Calculations on monoclinic La7Rh5 [C2/m] with DFT-r2SCAN yield a volume of 27.5 Å³/atom. With r2SCAN+rVV10, we obtain for epsilon-silver vanadium oxide a volume of 11.7 Å³/atom. When it is measured, the volume is 12.13 Å³/atom (diffraction).